Computed values

With LDA, we obtain for hexagonal NbMoRuC (P$\bar{6}$m2, No. 187) a density of states within about 0.4 eV of the Fermi level of 0.629 states/eV per atom.
With HSE, we obtain for a neutral Ag$_{Li}$ center in tetragonal LiRaAgAs$_2$ (I$\bar{4}$m2, No. 119) (25-atom supercell, elemental reference states) (remark: doubtful: it includes the strain energy of another functional's geometry) a formation energy of 1.14 eV.
With HSE, we obtain for a (010)-oriented surface of monoclinic Bi$_2$InS$_4$Cl (C2/m, No. 12) (7.8 Å thin film) an electron affinity of 3.58 eV.
With GGA-PBEsol, we obtain for a (110)-oriented surface of tetragonal ruthenium monoboride (I4$_1$md, No. 109) (7.0 Å thin film) a surface energy of 3.07 J/m2.
Calculations on monoclinic Cr$_2$CoIrC (C2/m, No. 12) with GGA-PBEsol (remark: doubtful) yield an energy of mixing from Cr2Ir2C and Cr2Co2C in the R-3m structure of -19.07 meV/atom.
With r²SCAN, we obtain for a neutral v$_{Sb}$ center in orthorhombic Ra$_2$MgSb$_2$ (Ibam, No. 72) (30-atom supercell, elemental reference states) a formation energy of 3.77 eV.
Calculations on a Hf$_{W}$ center in 2H-tungsten(IV) selenide (1 out of 8) with GAM (remark: doubtful: it includes the strain energy of another functional's geometry) yield a substitution energy of -0.48 eV.
With LDA, we obtain for a (0001)-oriented surface of rhombohedral CoPd (R$\bar{3}$m, No. 166) (8.4 Å thin film) a magnetic moment of 1.03 μB/atom.
With GGA-PBEsol, we obtain for a (101)-oriented surface of tetragonal NaFeP (P4/nmm, No. 129) (16.4 Å thin film) a density of states within about 0.2 eV of the Fermi level of 0.530 states/eV per atom, a spin polarisation near the Fermi level of -14.63 % and a largest spin moment on one atom of 1.501 μB.
Calculations on a neutral v$_{B}$ center in tetragonal LaIr$_4$B$_4$ (P4$_2$/n, No. 86) (36-atom supercell, elemental reference states) with GGA-PBEsol (remark: doubtful: the cell isn't fully relaxed) yield a formation energy of 1.43 eV.
With LDA, we obtain for a neutral v$_{S}$ center (site 4 of 8) in trigonal ZrWMo$_2$S$_8$ (P3m1, No. 156) (36-atom supercell) a density of states within about 0.4 eV of the Fermi level of 0.241 states/eV per atom.
With PET-OMat-S (machine-learned potential), we obtain for a W$_{V}$ center in monoclinic Ti$_4$VGe$_3$ (C2/c, No. 15) (1 out of 4) a substitution energy of 0.38 eV.
Calculations on orthorhombic copper silver sulfide (Pnma, No. 62) with GGA-PBEsol yield a volume of 17.0 Å³/atom. Experimentally, AgCuS (Pmc21) has a volume of 17.63 Å³/atom (120 K, diffraction).
Calculations on an O$_{S}$ center in a sheet of tin(IV) sulfide (1 out of 24) with SevenNet-0 (machine-learned potential) yield a substitution energy of -1.40 eV.
Calculations on a (11$\bar{2}$0)-oriented surface of rhombohedral Au$_6$CuSn$_{12}$ (R$\bar{3}$, No. 148) (12.1 Å thin film) with GGA-PBEsol yield a work function of 4.17 eV.
Calculations on Lu substituting for Au in TiAu2 (I4/mmm) (1 in 18) with r²SCAN yield a substitution energy of 0.99 eV.
With PET-OMat-S (machine-learned potential), we obtain for KPbRb3SnZn2 (Pm) a shear modulus (Hill average) of 6.83 GPa, a Young's modulus (Hill average) of 17.15 GPa, a highest zone-centre vibration of the computed cell of 203.4 cm⁻¹, an energy of mixing from Rb3KZn2Pb2 and Rb3KZn2Sn2 in the Pm structure of 0.145 meV/atom, a Poisson's ratio (Hill average) of 0.256 and a longitudinal speed of sound in a polycrystal of 2.333 km/s.
Calculations on a Ni$_{Ir}$ center (next to 12 Ir) in hexagonal Ir$_3$Co (P$\bar{6}$m2, No. 187) (1 out of 27) with GGA-PBEsol yield a substitution energy of -0.08 eV.
Calculations on a neutral v$_{P}$ center in trigonal BaAuP (P$\bar{3}$m1, No. 164) (54-atom supercell) with r2SCAN+SOC yield a density of states within about 0.4 eV of the Fermi level of 0.212 states/eV per atom.
Calculations on hexagonal CaPtGa (P$\bar{6}$m2, No. 187) with r2SCAN+SOC yield a density of states within about 0.2 eV of the Fermi level of 0.544 states/eV per atom and a mean Fermi velocity of 6.257 10⁵ m/s.
With HSE, we obtain for Ba2MgGe2O7 (P-421m) a lattice constant a of 8.391 Å and a lattice constant c of 5.567 Å.
With r²SCAN, we obtain for a (010)-oriented surface of orthorhombic Mg$_3$PdAu (Cmcm, No. 63) (7.9 Å thin film) a work function of 3.25 eV.
Calculations on a neutral Mo$_{Co}$ center (site 2 of 2) in hexagonal MoCo$_6$Al (P$\bar{6}$m2, No. 187) (24-atom supercell, elemental reference states) with HSE (remark: doubtful: it includes the strain energy of another functional's geometry) yield a formation energy of 0.88 eV.
Calculations on trigonal Y$_3$Pt$_2$AuZn$_3$ (P31m, No. 157) with HISS yield a density of states within about 0.4 eV of the Fermi level of 0.539 states/eV per atom.
With HSE06+D3(BJ), we obtain for a nanosheet of monoclinic VSnS$_4$ (P2/c, No. 13) (layer number N = 1) a calculated band gap of 1.16 eV.
With MGGAC, we obtain for a (100)-oriented surface of tetragonal LaMnFeSi$_2$ (I$\bar{4}$m2, No. 119) (7.9 Å thin film) a magnetic moment of 1.11 μB/atom.
Calculations on a neutral v$_{Mg}$ center (site 2 of 4) in trigonal Mg$_4$Sn$_3$Ge$_3$O$_{16}$ (P3m1, No. 156) (26-atom supercell) with MN15-L yield a calculated widest gap near the Fermi level of 2.441 eV and a calculated gap between filled and empty levels of 0.000 eV.
With GGA-PBEsol, we obtain for a neutral Si-on-W antisite in WTi2Si2C5 (R3m) (40-atom cell) (remark: doubtful: the average over energy may be far from the value at the Fermi level itself, and can even change the other way) a density of states within about 0.4 eV of the Fermi level of 0.258 states/eV per atom.
With HSE, we obtain for a Fe$_{In}$ center in chalcopyrite silver indium ditelluride (1 out of 10) (remark: doubtful) a calculated widest gap near the Fermi level of 0.957 eV and a calculated gap between filled and empty levels of 0.957 eV. As measured, undoped AgInTe2 (chalcopyrite, I-42d) has a band gap of 0.96 eV.
With r²SCAN, we obtain for a (101)-oriented surface of tetragonal Fe$_2$Ir$_3$Zn (P4/mmm, No. 123) (7.8 Å thin film) (remark: doubtful: it includes the strain energy of another functional's geometry) a surface energy of 2.13 J/m2.
With GGA-PBEsol, we obtain for tetragonal BaZrIr (P4/nmm, No. 129) a lowest optical phonon at the zone centre (negative if imaginary) of 52.24 cm⁻¹.
With optB88-vdW, we obtain for a neutral Sr vacancy (16-fold site) in SrPt3 (R-3m) (36-atom cell) a density of states within about 0.4 eV of the Fermi level of 0.598 states/eV per atom.